Calculated properties

NbO2 (P42/mnm), with the lattice vectors of VO2 by PBE => electronic DOS in a window of about ±0.2 eV centered on the Fermi energy 0.517 states/eV per atom
Sr2NCl (R-3m) by PBE => lowest optical phonon frequency at Γ (imaginary shown as negative) 101.9 cm-1, relative permittivity εr (electronic contribution, averaged over directions) 4.677, polarization-averaged long-wavelength refractive index 2.163
La2TiO5 (Pnma), +1.6% uniaxial strain along [100] by r2SCAN => mean atomic volume 15.6 Å³/atom; vs experiment: unstrained La2TiO5 (Pnma): volume 15.32 Å³/atom (diffraction)
Hf3Ti2NbN6 (Amm2), uniaxial strain ∥ [100]: +3% by PBEsol => maximum distance from Ti to its first-shell neighbors 2.270 angstrom, average Poisson strain -0.446 %
CuPtS2 (P-3m1) by TPSS => electronic DOS in a window of about ±0.2 eV centered on the Fermi energy 0.498 states/eV per atom, ⟨vF⟩ 5.197 10⁵ m/s
NbTiS4 (P-6m2) by r²SCAN+rVV10 => lowest optical phonon frequency at Γ (imaginary shown as negative) 26.18 cm-1
Sr2HfPbO6 (Amm2) by PBEsol => electron effective mass m* 0.26 m_e
LaB6 (Pm-3m) by PET-MAD-S 1.6 (machine-learned potential) (remark: without LO-TO splitting) => highest optical phonon frequency at Γ 1032 cm-1; vs experiment: highest zone-centre phonon 1262 cm⁻¹ (single crystal, A1g mode, highest of the Raman-active modes, Raman scattering)
CoAl3 (P4/mmm) by RPBE => lowest optical phonon frequency at Γ (imaginary shown as negative) 92.27 cm-1
MoReS3Te (P3m1) by LDA => net spin moment 0.00 μ_B/atom
MgCuO2 (R-3m) by PET-OMat-S (machine-learned potential) => lowest optical phonon frequency at Γ (imaginary shown as negative) -129.8 cm-1
AlGa2N3 (Cc) by PBEsol => mean atomic volume 11.1 Å³/atom
VMn2Sn (Fm-3m) by r2SCAN (remark: doubtful) => C12 88.54 GPa, C44 84.25 GPa, maximum spin magnetic moment on a single atom 3.709 μB, polycrystalline Poisson's ratio ν (Hill average) 0.313, isotropic aggregate VP 4.597 km s⁻¹, aggregate shear-wave velocity VS 2.398 km s⁻¹
InAl3P2As2 (R3m), under biaxial strain of -0.75% in the (0001) plane by PBEsol => electron effective mass m* 0.33 m_e
Ba2Ti2Co2As4O (I4/mmm), +2.4% (001) biaxial strain, out-of-plane dimension fixed by CHGNet 0.3.0 (machine-learned potential) => energy relative to the unstrained structure 8.795 meV atom⁻¹, average in-plane stress (σxx + σyy)/2 (tensile > 0) 2.847 GPa
WCo2Cu (P3m1) by EAM (force field) => Hill shear modulus 23.38 GPa, modulus of elasticity (Hill average) 66.02 GPa, C11 159.4 GPa, C12 143.2 GPa, C13 71.54 GPa, C33 234.6 GPa
Ru4Pb3Si (R3) by PBE (remark: without LO-TO splitting) => highest optical phonon frequency at Γ 371 cm-1
ordered WS1.5Se0.5 (P-6m2) by PBE+D3(BJ) => mass density 8.351 g/cm³, average nearest-neighbor distance 2.440 angstrom, a 3.183 angstrom, unit-cell edge length c 24.60 angstrom
Hf2Ta3N5 (R-3m) by MACE-MPA-0 (machine-learned potential) => ΔEf -1.30 eV per atom
IrPt7Si8 (Pm), under biaxial strain of +1.5% in the (100) plane by PBE => electronic DOS in a window of about ±0.4 eV centered on the Fermi energy 0.255 states/eV per atom, energy relative to the unstrained structure 6.537 meV atom⁻¹, average in-plane stress (σxx + σyy)/2 (tensile > 0) 4.464 GPa
LiBeP (P4/nmm), with the lattice vectors of LiBeAs by r2SCAN => computed direct band gap 1.927 eV
Co3Pt2Cu3 (P4mm), +1.8% shear strain between [001] and [110] by LDA => net spin moment 0.68 μ_B/atom
Al3AsSb2 (P3m1), strained +4.5% in shear between [0001] and [1-100] by PET-MAD-S 1.6+D3(BJ) (machine-learned potential) (remark: without LO-TO splitting) => highest optical phonon frequency at Γ 359 cm-1
CsCdBr3 (P63/mmc), uniaxial strain ∥ [0001]: +1% by PBEsol (remark: without LO-TO splitting) => highest optical phonon frequency at Γ 182 cm-1